Calculated properties

| Compound | Symmetry | System | observed | Theory | Remark | Result |
|---|---|---|---|---|---|---|
| I1 Pt1 Sb1 | P4<sub>2</sub>/mmc | - | - | r²SCAN+rVV10 | - | energy of formation -0.4 eV/atom |
| Hf1 Mn2 Pt3 Sb3 | Imm2 | elements: metals | - | r2SCAN | - | energy of the cheapest swap of two unlike atoms 0.07 eV |
| Al2 Be1 N4 Si1 | Pna2<sub>1</sub> | - | - | HSE06 | - | calculated band gap 6.2 eV |
| Fe31O48 | R3 | - | - | r²SCAN+U | - | largest atomic moment 3.93 μB; magnetisation 0.03 T; lead of parallel spins over the best other order -239 meV per magnetic atom |
| Ir1 Si1 Y1 | P2<sub>1</sub>3 | - | - | r2SCAN | - | net moment 0.0 μB/atom |
| H1 Sn7 | P-3m1 | - | - | HSE06 | without spin-orbit coupling | calculated band gap 0.1 eV |
| Ge1 W1 | P2<sub>1</sub>3 | - | - | r2SCAN | - | volume 15 Å³/atom |
| Ir1 Ni1 Sr2 | R3m | - | - | r²SCAN+rVV10 | - | energy of formation -0.2 eV/atom |
| BiSc2O3F3 | P31m | - | - | r²SCAN+rVV10 | - | energy of formation -3.4 eV/atom |
| Al1 As10 Ga7 In2 | P1 | - | - | G0W0 from r²SCAN (with r²SCAN's spin-orbit coupling added) | - | calculated least direct gap by G0W0 with spin-orbit coupling 1.32 eV; calculated excess of the least direct gap over the band gap by G0W0 with spin-orbit coupling 0.00 eV |
| B2 F6 Te1 | C2 | - | - | r²SCAN+rVV10 | - | volume 15 Å³/atom |
| Hf3 Li5 N6 | P31m | - | - | r2SCAN | - | density 7.38 g/cm³; energy above competing phases 109 meV/atom; cohesive energy 5.25 eV/atom; states at Fermi level 0.36 per eV per atom |
| TlGaSe2 | I4/mcm | - | TlGaSe2 (C2/c): electronic permittivity = 7.84 (in the basal plane, 300 K, Wemple-DiDomenico fit to the visible and near-infrared index) | r2SCAN | - | electronic permittivity by r2SCAN 8.21 |
| Al1 Ir1 Pt1 Zn1 | F-43m | - | - | r2SCAN | - | calculated band gap 0.0 eV |
| orthorhombic germanium monosulfide | Pnma | - | volume = 20.48 Å³/atom (diffraction) | r²SCAN+rVV10 | - | volume 21 Å³/atom |
| CrB-type manganese monoboride | - | (130) surface | - | PBEsol | - | work function 5.1 eV |
| CaMo2F14 | R-3 | (0001) surface | - | HSE06, as a correction to r²SCAN+U+rVV10 | - | ionisation energy by HSE06 11.73 eV; electron affinity by HSE06 at the most stable face 6.31 eV |
| C1b MnPtSb | - | (110) surface | - | r2SCAN | - | surface energy 1.1 J/m2 |
| Be2 Ru1 Ta1 | Fm-3m | - | - | r2SCAN | - | density 10.60 g/cm³; energy above competing phases 348 meV/atom; cohesive energy 5.61 eV/atom; states at Fermi level 0.32 per eV per atom |
| Co2ScAl3O8 | P4332 | - | - | r²SCAN+U | - | largest atomic moment 2.51 μB; magnetisation 0.00 T; lead of parallel spins over the best other order -8 meV per magnetic atom |
| Ag1 Ta4 | C2/m | - | - | r2SCAN | - | density 15.40 g/cm³; cohesive energy 6.91 eV/atom; states at Fermi level 0.97 per eV per atom |
| Ba3 Nb2 O12 Ti2 | R3m | - | - | r2SCAN | - | volume 14 Å³/atom |
| Al4 Fe3 Ni1 | Pmma | (102) surface | - | r2SCAN | - | surface energy 2.4 J/m2 |
| Si20S39 | P1 | - | - | r²SCAN+rVV10 | - | hole self-trapping energy 0.71 eV; depth of the self-trapped hole's level 1.46 eV |